compound  space group  system  functional  remark  result  lab value
Pt3SeS5  R3  two-dimensional structure, thickness of 2 layers  optB88-vdW  doubtful  electron affinity 5.05 eV  -
LaAgCu  P-6m2  (11-20) surface plane, d_slab = 9.2 Å  GGA-PBE  -  surface energy 0.97 J/m²  -
LiGe  I41/a  -  PET-OMAD-S (machine-learned potential)  -  energy of formation -0.30 eV per atom  -
GeSe2  Fdd2  -  GGA-PBE  -  energy of formation -0.27 eV per atom  GeSe2 (P21/c): formation enthalpy -102 kJ/mol (by combustion calorimetry in fluorine)
Ni2GaSb  Pmn21  (100) surface plane, d_slab = 3.6 Å  GGA-PBEsol  -  calculated band gap 0.00 eV  -
Hf7ZrCN7  P1  Cl on the N site (site 1 of 7), on 1 of 14 sublattice sites  PET-OMat-S (machine-learned potential)  -  substitution energy 3.79 eV  -
GaAl4P5  Imm2  (100) surface, 3.9 Å film  r²SCAN  -  electron affinity 3.63 eV  -
NbMoCr2N2  P4mm  -  PET-OMat-S (machine-learned potential)  -  bulk modulus 291 GPa  -
ZrTiSi2  Pmn21  (100) surface, 3.7 Å film  GGA-PBEsol  -  work function 4.08 eV  -
TaW3S8  Pmm2  neutral vacant W site (site 2 of 3), 24-atom host supercell, chemical potentials taken from the elemental phases  PBE+D3(BJ)  -  defect formation energy 6.43 eV  -
3R-MoS2  R3m  sheet, 2 layers  PBE+D3(BJ)  doubtful  ionization potential 5.33 eV  MoS2 (2H monolayer, P63/mmc): ionisation energy 6.02 eV (monolayer, UPS)
CsKSnCl6  F-43m  (110) surface plane, d_slab = 14.9 Å  GGA-PBE  -  ionization potential 7.23 eV  -
InGaSeTe  P3m1  two-dimensional structure, 1L  LDA (VWN)  -  calculated smallest direct gap 1.580 eV  -
2H-molybdenum ditelluride  -  two-dimensional structure, thickness of 3 layers  rev-vdW-DF2  -  ionization potential 4.99 eV  MoTe2 (P63/mmc): ionisation energy 4.9 eV ((0001) face, photoemission)
Mn2CoIrSi2  Pmc21  -  revPBE  -  net moment 1.02 μB per atom  -
TaNbCo4  F-43m  neutral Ta-on-Co antisite, 24-atom cell, from the pure elements  GGA-PBE  -  defect formation energy 0.62 eV  -
hexagonal Na3Sb  P63/mmc  -  MACE-MPA-0 (machine-learned potential)  -  energy of formation -0.43 eV per atom  formation enthalpy -200 kJ/mol (298 K, thermochemical tables)
Ti5Si3C  P63/mcm  -  GGA-PBEsol  -  density of states within about 0.4 eV of the Fermi level 0.564 states/eV per atom  -
Mo2S3Te  Imm2  -  PBE+D3(BJ)  -  lattice constant a 3.233 Å; lattice constant b 25.42 Å; lattice constant c 5.566 Å  -
fluorite-type CoSi2  Fm-3m  As substituting for Si, 1 in 16  PET-MAD-S 1.6 (machine-learned potential)  -  substitution energy 0.54 eV  -
Na2ClBr  R-3m  (11-20) surface plane, d_slab = 4.0 Å  HSE06@PBE  -  ionization potential 7.14 eV  -
Zr2SnMoTe8  P2/m  -  MACE-MPA-0 (machine-learned potential)  not the ground state; doubtful: it includes the strain energy of another functional's geometry  energy of mixing from ZrMoTe4 and ZrSnTe4 in the P21/m structure 25.07 meV/atom  -
paraelectric SbSI  Pnma  neutral Sb vacancy, 24-atom cell, from the pure elements  rev-vdW-DF2  -  defect formation energy 2.81 eV  -
MgSnAs2  R3m  -  LAK  doubtful  density of states within about 0.4 eV of the Fermi level 0.037 states/eV per atom  -
HfZr2S6  P-3m1  -  GGA-PBEsol  -  lattice constant a 4.686 Å; lattice constant c 8.680 Å  -
Ti2PdZn  P4mm  (110) surface plane, d_slab = 9.0 Å  GGA-PBEsol  -  work function 4.40 eV  -
Co4Cu3  P3m1  -  MACE-MPA-0 (machine-learned potential)  -  shear modulus (Hill average) 66.05 GPa; Young's modulus (Hill average) 174.5 GPa; elastic constant C11 273.0 GPa; elastic constant C12 144.8 GPa; elastic constant C13 83.92 GPa; elastic constant C33 296.3 GPa  -
Pt3NiSiGe3  Pm  -  PET-OMat-S (machine-learned potential)  -  shear modulus (Hill average) 48.01 GPa; Young's modulus (Hill average) 129.5 GPa  -
CdZnSSe  R3m  (11-20) surface plane, d_slab = 4.1 Å  PBE+D3(BJ)  -  surface energy 0.46 J/m²  -
low cristobalite (silicon dioxide)  -  neutral vacant Si site, 24-site supercell, μ_O at the O-rich limit  GGA-PBE  -  defect formation energy 7.27 eV  -
wurtzite silicon carbide  -  neutral vacant Si site, 36-site supercell, μ_C at the C-rich limit  LDA  doubtful: it includes the strain energy of another functional's geometry  defect formation energy 7.62 eV  -
PdPtTe4O10  P-1  two-dimensional structure, thickness of 2 layers  rVV10  -  ionization potential 4.55 eV  -